Calculated properties

BiSbTe4 in C2/m, (010) surface, 4.6 Å film; r2SCAN; computed minimum direct energy gap: 0.562 eV
Hf3TiS8 in P2/m; r2SCAN+D3(BJ); computed maximum gap around the Fermi energy: 0.873 eV; computed energy gap between occupied and unoccupied states: 0.873 eV
rock salt MgS in Fm-3m, #225, neutral native Mg interstitial (Mg_i), 54-atom simulation cell; r2SCAN; largest displacement of a host atom: 0.432 Å
monoclinic HgGa2Se4 in C2, #5; PBE0@PBE; computed Eg: 2.49 eV; vs experiment: HgGa2Se4 (I-4): band gap 1.95 eV
monoclinic ordered Al0.5In0.5GaZnO4 in Pm, #6; LDA; density ρ: 6.010 g/cm3; avg. NN distance rNN: 1.923 Å; length of lattice vector a: 5.555 Å; length of lattice vector b: 3.178 Å; unit-cell edge length c: 8.643 Å; lattice parameter β (conventional cell): 102.1 deg
tetragonal GeO2, (101)-oriented surface, film 4.8 angstroms in thickness; PBEsol+D3(BJ); ionisation energy: 8.13 eV
H2CoO2 in P-3m1; r2SCAN; magnetic moment per atom: 0.60 μB/atom
orthorhombic CsSrBr3 in Pnma, #62, (001)-oriented surface, film 8.1 angstroms in thickness; PBEsol; computed minimum direct energy gap: 4.168 eV
InGaS2 in R3m, sheet, 1 layer; PBE+D3(BJ) (remark: doubtful); ionisation energy: 6.20 eV
trigonal PtNiAl3 in P3m1, #156, (11-20)-oriented surface, film 4.1 angstroms in thickness; WC; work function Φ: 4.57 eV
tetragonal Nd2CuO4 in I4/mmm, #139; r2SCAN; N(E) within ~0.2 eV of EF: 1.246 states/eV per atom; spin polarization around the Fermi energy: 93.50 %; largest on-site spin moment: 2.823 Bohr magnetons; vs experiment: ordered moment 1.3 μB (for Nd, roughly, at 0.4 K, by neutron scattering, on a single crystal)
orthorhombic CaBi2 in Cmcm, #63; r2SCAN; length of lattice vector a: 4.778 Å; length of lattice vector b: 17.33 Å; unit-cell edge length c: 4.530 Å; density ρ: 8.108 g/cm3; avg. NN distance rNN: 3.272 Å; separation of the closest pair of atoms: 3.155 Å; vs experiment: a = 4.696, b = 17.081, c = 4.611 Å (orthorhombic ZrSi2 type, 300 K, powder XRD, on the paper's own axes)
cubic MoAl12 in Im-3, #204, (001)-oriented surface, film 3.8 angstroms in thickness; SevenNet-0 (machine-learned potential); specific surface energy: 1.05 J/m²
hexagonal WTiSe4 in P-6m2, #187, neutral Se monovacancy (VSe) (next to 3 W), 24-atom simulation cell; PBEsol; N(E) within ~0.4 eV of EF: 0.412 states/eV per atom
orthorhombic ordered MoS1.5Se0.5 in Pmn21, #31, neutral S monovacancy (VS) (site 2 of 3), 24-atom supercell, elemental reference states; PBE+D3(BJ); defect formation enthalpy ΔHf: 3.43 eV
Ni3IrGe2Si2 in I4mm; RPBE; N(E) within ~0.4 eV of EF: 0.246 states/eV per atom